NaB15 (Imma) was studied in vdW-DF2, where its volume equals 8.1 Å³/atom. As measured, it has a volume of 7.92 Å³/atom (diffraction). gamma titanium aluminide was studied in AM05, where its volume equals 15.8 Å³/atom.